Computed values

crystal & symmetry & system & functional & calculated smallest direct gap [eV] & expt. \\
\hline
In2PBr & Pmn21 & sheet, 1 layer & HSE06@PBE & 1.406 & - \\
GeSiO4 & C2 & - & HSE06@PBE & 6.176 & - \\
MoSTe & R3m & sheet, 1 layer & HSE06@PBE & 2.099 & - \\
zinc-blende gallium nitride & F-43m, no. 216 & (110) facet, thickness t = 8.0 Å & PBEsol & 1.668 & bulk GaN (zincblende, F-43m): band gap 3.3 eV (low temperature) \\
tetragonal MgZnO2 & P4/mmm, no. 123 & (110) facet, thickness t = 12.7 Å & PBEsol & 2.714 & MgZnO2 (alloy, P63mc): band gap 4.5 eV (film) \\
monoclinic zinc germanium nitride & P21/c, no. 14 & - & HSE06@PBE & 3.013 & ZnGeN2 (orthorhombic, Pna21): band gap 3.3 eV \\
tetragonal lead(II) oxide & P4/nmm, no. 129 & free-standing 2D crystal, 1L nanosheet & HSE06@PBE & 3.551 & bulk PbO (P4/nmm): smallest direct gap 2.84 eV (300 K, optical absorption) \\
chalcopyrite CuGaSe2 & I-42d & (110) surface, 4.0 Å film & HSE06 & 2.806 & bulk CuGaSe2 (chalcopyrite, I-42d): band gap 1.68 eV (300 K) \\